Formula; Symmetry; Case; Theory; Remark; Result; measured
monoclinic BiSbAs2; Pm, #6; Sn incorporated on the As sublattice (Sn_As) (next to 2 Bi and 4 Sb), 1 in every 16 substituted; r²SCAN+SOC; doubtful: it includes the strain energy of another functional's geometry; substitution energy 0.22 eV; -
Ir4Co; -; film with its surfaces parallel to the (0001) planes, approximately 11 Å thick, {111} in cubic notation, with platinum replacing the outermost iridium; r²SCAN; -; magnetic moment 0.36 μB/atom; -
Y8Sn5Bi; I-4; neutral Bi-on-Y antisite (site 1 of 2), 28-atom cell, from the pure elements; LDA; doubtful: it includes the strain energy of another functional's geometry; formation energy 1.57 eV; -
Cr2Mn; -; film with its surfaces parallel to the (0001) planes, approx. thickness: 12 Å, orientation: {111} (parent cubic basis); r²SCAN; -; computed band gap 0.00 eV; -
trigonal potassium chromium disulfide (KCrS2); P-3m1, #164; -; TPSS; -; largest spin moment on one atom 2.972 μB; KCrS2 (R-3m): ordered moment 3.04 μB (powder, for Cr, neutron diffraction)
Yb2H2BrCl; P4mm; -; HSE; -; elastic Debye temperature 181.1 K; -
trigonal Pt2Cu; P3m1, #156; neutral Pt-on-Cu antisite (Pt_Cu) (next to 3 Cu and 9 Pt), Pt-rich environment, 36 atoms per supercell; GGA-PBEsol; -; formation energy -0.08 eV; -
tetragonal BaIr2Sn2; P4/nmm, #129; -; optB88-vdW; doubtful: it includes the strain energy of another functional's geometry; formation energy -0.25 eV/atom; -
orthorhombic gallium oxide (Ga2O3); Pbcn, #60; (100) face, 7.4 Å thick; HISS; -; computed band gap 5.15 eV; bulk Ga2O3 (β, C2/m): optical gap 4.7 eV (single crystal, (100) face, UV transmission)
tetragonal UMn4P2; P42/mnm, #136; (100) face, 3.5 Å thick; PBEsol+SOC; doubtful; computed band gap 0.00 eV; -
rhombohedral GST124 (GeSb2Te4); R3m, #160; Ru incorporated on the Ge sublattice (Ru_Ge), 1 in every 4 substituted; r²SCAN+rVV10; doubtful; lattice constant c 42.78 Å; -
orthorhombic Ta4Mo5; Fmmm, #69; -; PET-OMat-S (machine-learned potential); -; formation energy -0.13 eV/atom; -